{"formula": "calcium silicon nitride", "sg": "Pbca, orthorhombic", "xc": "revPBE+D3", "lattice constant a [angstrom]": 5.070, "unit-cell parameter b [angstrom]": 10.105, "c-axis length [angstrom]": 14.820, "experimental value": "a = 5.123, b = 10.207, c = 14.823 Å (150 K, X-ray diffraction, on the paper's own axes)"}
{"formula": "V2GeC", "sg": "P63/mmc, hexagonal", "xc": "OFR2", "K0 [GPa]": 198, "experimental value": "bulk modulus 165 GPa (MAX phase)"}
{"formula": "Ta", "sg": "Im-3m", "xc": "r2SCAN, Reuss's bound at 300 K", "K0 [GPa]": 198, "experimental value": "bulk modulus 192 GPa (bcc, single crystal, 300 K, adiabatic)"}
{"formula": "marcasite-type ruthenium diantimonide", "sg": "Pnnm, orthorhombic", "xc": "vdW-DF-cx", "volume per atom [Å3/atom]": 21, "experimental value": "volume 21.05 Å³/atom (diffraction)"}
{"formula": "erbium orthovanadate", "sg": "I41/amd, tetragonal", "xc": "r²SCAN", "volume per atom [Å3/atom]": 13, "experimental value": "volume 13.17 Å³/atom (diffraction)"}
{"formula": "LuCoC2", "sg": "Amm2, orthorhombic", "xc": "LAK", "remark": "in its own antiferromagnetic order", "total magnetic moment per atom [μB per atom]": 0.0}
{"formula": "forsterite (magnesium orthosilicate)", "xc": "optB86b-vdW", "volume per atom [Å3/atom]": 10, "experimental value": "volume 10.37 Å³/atom (298 K, diffraction)"}
{"formula": "cubic cesium silver bismuth chloride", "xc": "BEEF-vdW", "stiffness matrix element C33 [GPa]": 30.2, "stiffness matrix element C44 [GPa]": 8.1, "stiffness matrix element C66 [GPa]": 8.1, "experimental value": "C44 8.55 GPa (single crystal, 293 K, Brillouin light scattering)"}
{"formula": "C15 ZrMo2", "xc": "r2SCAN+D3", "volume per atom [Å3/atom]": 18, "experimental value": "volume 18.15 Å³/atom (diffraction)"}
{"formula": "cotunnite (lead(II) chloride)", "sg": "Pnma, orthorhombic", "case": "based on the r²SCAN-rVV10 crystal structure", "xc": "HSE06", "calculated bandgap energy [eV]": 4.8, "experimental value": "band gap 4.86 eV (orthorhombic, 5 K, from n=1 and n=2 excitons, assumed hydrogenic, exciton series)"}
{"formula": "cubic strontium germanate", "xc": "vdW-DF-cx", "volume per atom [Å3/atom]": 11, "experimental value": "SrGeO3 (C2/c): volume 15.91 Å³/atom (293 K, diffraction)"}
{"formula": "CsAg5Te3", "sg": "P42/mnm, tetragonal", "case": "based on the r²SCAN-rVV10 crystal structure", "xc": "LC-ωPBE", "calculated bandgap energy [eV]": 4.5}
{"formula": "VCl3", "sg": "R-3", "xc": "r²SCAN", "lattice constant a [angstrom]": 6.125, "c-axis length [angstrom]": 18.090, "experimental value": "a = 6.02, c = 17.38 Å (DO5)"}
{"formula": "CdI2-type vanadium dichloride", "xc": "r2SCAN+D4", "spin moment at the V site [μ_B]": 2.43}
{"formula": "rock-salt KBr", "sg": "Fm-3m", "xc": "PBEsol", "lattice constant a [angstrom]": 6.547, "experimental value": "a = 6.59 Å (298 K)"}
{"formula": "rutile MgF2", "sg": "P42/mnm", "xc": "vdW-DF2", "volume per atom [Å3/atom]": 11, "experimental value": "volume 10.73 Å³/atom (diffraction)"}